First-principles data

Crystal; Symmetry; Case; Theory; Remark; Result; lab value
tetragonal SnSiO₄; P-42₁m; (100) face, 9.1 Å slab; RPBE; -; valence band maximum below the vacuum level 7.25 eV; -
orthorhombic RhPtO₄; Cmmm; (010) face, 6.4 Å slab; PET-OMat-S (machine-learned potential); -; surface energy σ 0.98 J/m^2; -
Pt2Mo-type VNi₂; -; -; PET-OMat-S (machine-learned potential); -; formation energy per atom -0.23 eV/atom; -
Pb2SeTe; Pm; neutral Pb vacancy (site 1 of 6), 24-atom cell; DFT (PBE); -; "average outward movement of the atoms coordinating the defect site 0.074 Å; maximum host-atom displacement 0.231 Å"; -
1T-HfSe2; P-3m1; -; PBE0@PBE; -; theoretical minimum direct energy gap 2.921 eV; smallest direct gap 2.02 eV (1T, reflectivity)
WC-type molybdenum monophosphide; -; -; r2SCAN meta-GGA; -; cell volume per atom 14.4 Å³/atom; volume 14.35 Å³/atom (diffraction)
orthorhombic SnGeSe₂; Pmc2₁; 2D sheet, 1 layer thick; rev-vdW-DF2; doubtful; valence band maximum below the vacuum level 4.89 eV; -
monoclinic WMoSi₄; C2/m; (100) face, 11.7 Å slab; DFT (PBE); -; work function Φ 4.46 eV; -